Simulation summary

Formula & Symmetry & Functional & Calculated band gap [eV] & experiment \\
\hline
Ag3Sb & I4/mmm & GGA-PBEsol & 0.0 & Ag3Sb (phase not stated): band gap 0 eV (metallic, no gap) \\
BFO3Si & R3 & DD-r2SCANH & 13.1 & - \\
LaOS2Sc & P2_1/m & HSE06 hybrid DFT & 2.8 & - \\
F6LiLuRb2 & Fm-3m & HSE06 hybrid DFT & 9.2 & - \\
AlBBaO4 & P6_3 & HSE06 hybrid DFT & 6.3 & - \\
LiGaSi2O6 & Cc & r2SCAN meta-GGA & 5.1 & - \\
CuI5TeW3 & P-1 & HSE06 hybrid DFT & 2.3 & - \\
B2Ir2Nb & Cc & GGA-PBE & 0.0 & - \\
BaSiZn & P6_3/mmc & HSE06 hybrid DFT & 0.0 & - \\
B3 BeTe & - & HSE06 with spin-orbit coupling & 2.4 & band gap 2.8 eV (zinc blende, 300 K, indirect, optical reflection) \\
Ga2SrTe4 & I422 & r2SCAN meta-GGA & 0.7 & Ga2SrTe4 (I4/mcm): band gap 0.93 eV (powder, 295 K, diffuse reflectance) \\
Li2MgSiS4 & Pmn21 & GGA-PBE & 3.4 & - \\
KSi2N3 & P21/c & HSE06 hybrid DFT & 4.5 & - \\
LaBiS3 & Pnma & HSE06+D3 & 1.9 & - \\
N2NaV & P4_12_12 & GGA-PBE & 0.8 & - \\
AgI & Cm & HSEsol & 1.4 & AgI (phase not stated): band gap 2.8 eV (298 K) \\
chalcopyrite AlCuS2 & - & DD-r2SCANH with spin-orbit coupling & 3.4 & band gap 3.49 eV (chalcopyrite, direct) \\
YRuSb & F-43m & r2SCAN meta-GGA & 0.0 & - \\
As5BiSi4 & Cm & HSE06 hybrid DFT & 1.4 & - \\
Fe2O13V4 & P4/m & r2SCAN meta-GGA & 2.1 & - \\
CuHfTe3Tl & P2_1/m & HSE06 hybrid DFT & 0.7 & - \\
ussingite (AlHNa2O9Si3) & - & r2SCAN meta-GGA & 5.4 & - \\
MgSiH2F8 & P-1 & evGW0 & 14.2 & - \\
Rh6Sb4Sr & P-6m2 & r2SCAN meta-GGA & 0.0 & - \\